Q: What does rVV10+SOC give for Al4In2N3Sb3 (P3m1, #156) (at 2 GPa)?
A: The volume is 19 Å³ per atom.

Task: estimate the MACE-MPA-0 (machine-learned potential) result for Cu4MgO5 (R-3m, #166).
Answer: volume 10 Å³ per atom

Q: What does PET-OMAD-S (machine-learned potential) give for ZrSi4Ge5 (I-4m2)?
A: The volume is 22 Å³ per atom.

Task: estimate the revPBE result for HfZr (P-6m2, #187) (-1% biaxial strain in the (0001) plane).
Answer: volume 23 Å³ per atom

Q: What does rigid-ion Morse (force field) give for MgO3Zn2 (I-4m2, #119)?
A: The volume is 12 Å³ per atom.

Task: estimate the GGA-PBEsol result for Cu3Ni3Sn2 (Amm2, #38) (-1.5% biaxial strain in the (001) plane).
Answer: volume 13 Å³ per atom

Q: What does optB88-vdW give for Ca2ZnN2 (I4/mmm) (+2.4% uniaxial strain along [110])?
A: The volume is 16 Å³ per atom.
When unstrained Ca2ZnN2 (I4/mmm) is measured, the volume is 16.26 Å³/atom (diffraction).

Q: What does PET-OMat-S (machine-learned potential) give for Cd2ClP (R3m, #160) (+0.8% biaxial strain in the (0001) plane)?
A: The volume is 30 Å³ per atom.